rhombohedral V2AuC (R3m, no. 160) was studied in DFT-LDA, where its volume equals 11.9 Å^3/atom.

Within DFT-LDA, monoclinic ordered AlP0.25As0.25Sb0.5 (Cm, no. 8) is found to have a volume of 24.6 Å^3/atom.

Within SevenNet-l3i5 (machine-learned potential), tetragonal Cs2GeF2Cl4 (I4/mmm, no. 139) (+3% biaxial strain in the (001) plane) is found to have a volume of 30.9 Å^3/atom.

Within r2SCAN+D3(BJ)-ATM, monoclinic Ba2Sr2AsSbI2 (P2/m, no. 10) is found to have a volume of 40.9 Å^3/atom.

Within r2SCAN meta-GGA, orthorhombic ordered Sn0.6Si0.4 (Imm2, no. 44) (+1% uniaxial strain along [010]) is found to have a volume of 28.8 Å^3/atom.

tetragonal Ga2AlPAs2 (I-4m2, no. 119) (-0.8% biaxial strain in the (001) plane) was studied in BEEF-vdW, where its volume equals 22.7 Å^3/atom.

monoclinic W4Nb3Mo (Cm, no. 8) was studied in HISS+SOC, where its volume equals 16.3 Å^3/atom.

hexagonal LaPt2Ag3 (P6/mmm, no. 191) was studied in DFT (PBEsol), where its volume equals 19.3 Å^3/atom.

Within HISS+SOC, tetragonal ScPd2Cu (I4/mmm, no. 139) is found to have a volume of 15.3 Å^3/atom.

Within r2SCAN meta-GGA, monoclinic Hg3In3As2PSe3 (Cm, no. 8) is found to have a volume of 28.4 Å^3/atom.

Experimentally, MgTe (P63mc) has a volume of 32.42 Å³/atom (diffraction). Within MACE-MPA-0 (machine-learned potential), NiAs-type MgTe (P63/mmc) is found to have a volume of 26.6 Å^3/atom.

monoclinic ordered Mo0.5W0.5GeSi (C2/m, no. 12) was studied in HSE06 hybrid DFT, where its volume equals 14.1 Å^3/atom.

Within r2SCAN meta-GGA, tetragonal ordered ScZr0.5Ti0.5Ag4 (I4/mmm, no. 139) is found to have a volume of 18.2 Å^3/atom.

rhombohedral Bi2S2Se (R-3m, no. 166) (+0.8% uniaxial strain along [1-100]) was studied in rVV10, where its volume equals 28.0 Å^3/atom.

Within DFT (PBEsol), Cu3S2Se (R3m) is found to have a volume of 17.7 Å^3/atom.

As measured, Zr2Pd (I4/mmm) has a volume of 19.87 Å³/atom (diffraction). Within DFT-LDA, MoSi2-type Zr2Pd (remark: doubtful: the cell isn't fully relaxed) is found to have a volume of 18.8 Å^3/atom.

Hf4RhZn (P4/mmm) (+3% biaxial strain in the (001) plane) was studied in HSE06 hybrid DFT, where its volume equals 19.9 Å^3/atom.

zinc-blende magnesium selenide (-1.6% biaxial strain in the (001) plane) was studied in DFT (PBEsol), where its volume equals 25.9 Å^3/atom.

Within MS-PBEl, orthorhombic Ti2TaAl5 (Pmmm, no. 47) is found to have a volume of 16.1 Å^3/atom.

tetragonal Y3Ir2Cu (P4/mmm, no. 123) was studied in DFT-LDA, where its volume equals 19.2 Å^3/atom.

Within r2SCAN meta-GGA, trigonal CaCdO2 (P3121, no. 152) is found to have a volume of 16.2 Å^3/atom.

Within r2SCAN+rVV10, tetragonal SNF (P-421c, no. 114) (at 4 GPa) is found to have a volume of 12.3 Å^3/atom.

InAlSb2 (P4/mmm) was studied in DFT (PBEsol), where its volume equals 24.2 Å^3/atom.

Within OFR2, WSi (P4/nmm) (+2% uniaxial strain along [100]) is found to have a volume of 14.0 Å^3/atom.